formula  symmetry  case  method  remark  result  experimental value
Sc6In3PN2  #12  -  DFT (PBEsol)  -  DOS near EF (about ±0.4 eV) 0.461 states/eV per atom  -
K3InCl6  #148  -  DFT (PBEsol)  -  ε∞ (isotropic average) 2.619; orientationally averaged refractive index in the long-wavelength limit 1.618; ne − no 0.019  -
ZnGa2SeSTe2  P1  -3% biaxial strain in the (100) plane  r2SCAN meta-GGA  -  maximum first-shell S–neighbour separation r_max 2.353 Å; out-of-plane strain ε⊥ for the (100) orientation 2.448 %  -
perovskite potassium zinc fluoride  -  +1.5% (001) biaxial strain  DFT (PBEsol)  without LO-TO splitting  maximum zone-center phonon frequency (no LO-TO splitting) 444 cm⁻¹  unstrained KZnF3 (Pm-3m): highest zone-centre phonon = 408.1 cm⁻¹ (single crystal, infrared reflectivity at room temperature)
antiperovskite Ni3ZnC  -  -  HSE06 hybrid DFT  without LO-TO splitting  maximum zone-center phonon frequency (no LO-TO splitting) 548 cm⁻¹  -
InGa3NP2As  Pmm2  +3% biaxial strain in the (001) plane  r2SCAN meta-GGA  -  maximum first-shell Ga–neighbour separation r_max 2.435 Å; out-of-plane strain ε⊥ for the (001) orientation -3.087 %  -
Ba2AgCuAs2  #187  -  PBEsol+D3(BJ)  -  enthalpy of formation -0.78 eV/atom  -
CdInSbS  #8  -  HSE06 hybrid DFT  -  theoretical band gap 0.34 eV  -
OsBi2  Pnnm  -  DFT (PBEsol)  -  G_Hill 67.32 GPa; Young's modulus E in the Hill approximation 168.4 GPa; Hill-averaged Poisson ratio 0.251; longitudinal wave velocity of the polycrystalline aggregate 3.786 km/s; shear sound speed (polycrystalline) 2.184 km/s; Debye temperature ΘD from the average sound velocity 250.8 K  -
GaAlB2P4  #38  -2% (001) biaxial strain  HSE06 hybrid DFT  -  unit cell dimension a 3.413 Å; b lattice parameter 6.820 Å; c lattice constant 10.49 Å; theoretical density 3.294 g/cm^3; mean nearest-neighbour distance 2.090 Å; minimum distance from P to its nearest neighbors 2.022 Å  -
In5AlP6  #156  -  PET-MAD-S 1.6 (machine-learned potential)  -  G_Hill 32.69 GPa; Young's modulus E in the Hill approximation 84.41 GPa; elastic tensor component C11 113.4 GPa; elastic tensor component C12 51.16 GPa; elastic tensor component C13 34.64 GPa; elastic tensor component C33 139.0 GPa  -
Al3PAsSb  #21  uniaxially strained by -2% along [010]  DFT (PBEsol)  -  E_strain 1.919 meV/atom; uniaxial stress (+ tensile, − compressive) -1.226 GPa  -
Cd3Hg2S4Te  #44  -  evGW0@r²SCAN  -  theoretical band gap 0.68 eV  -
Mg2AuAg  #225  -  r2SCAN meta-GGA  -  enthalpy of formation -0.44 eV/atom  -
Cd5STe3Se  #1  -  WC  doubtful: it includes the strain energy of another functional's geometry  E_mix (ref. Cd5STe4 and Cd5SSe4, both I-4) 3.797 meV/atom  -
AuBiTe2  #166  lattice parameters set to InBiTe2 values  r2SCAN meta-GGA  -  DOS near EF (about ±0.2 eV) 0.396 states/eV per atom; Fermi-surface average of vF 6.038 10⁵ m/s  -
TiGaTa2C4  P2/m  -  rev-vdW-DF2  -  DOS near EF (about ±0.2 eV) 0.225 states/eV per atom  -
BaSi6N8O  #44  pressurized to 3 GPa  r2SCAN meta-GGA  -  unit cell dimension a 8.065 Å; b lattice parameter 9.679 Å; c lattice constant 4.812 Å; theoretical density 3.836 g/cm^3; mean nearest-neighbour distance 1.744 Å; minimum distance from Ba to its nearest neighbors 2.801 Å  BaSi6N8O (Imm2): a = 8.063, b = 9.665, c = 4.831 Å (X-ray diffraction, on the paper's own axes)
Cd2Zn2S3Se  Cmm2  -  BEEF-vdW  -  hole effective mass (harmonic mean over directions) 0.310 m₀; G_Hill 21.19 GPa; Young's modulus E in the Hill approximation 56.31 GPa; Hill-averaged Poisson ratio 0.329; longitudinal wave velocity of the polycrystalline aggregate 4.279 km/s  -
ordered HgSe0.75S0.25  #38  uniaxially strained by -4.5% along [010]  Stillinger-Weber (force field)  -  V/N 29.0 Å3/atom  -
Rb2CdF2Cl2  #139  pressurized to 1.5 GPa  PET-MAD-S 1.6+D3(BJ) (machine-learned potential)  without LO-TO splitting  maximum zone-center phonon frequency (no LO-TO splitting) 372 cm⁻¹  -
Al3P2As  #44  (100) biaxial strain, ε∥ = +1.5%, ε⊥ = 0  optB88-vdW  -  E_strain 5.591 meV/atom; direction-averaged in-plane stress σip (positive for tension) 2.700 GPa  -
Cs2Na2OAt2  #139  -  SG4  -  bulk modulus B 10 GPa  -
Hg6S5Se  #12  -  r2SCAN meta-GGA  -  enthalpy of formation -0.08 eV/atom  -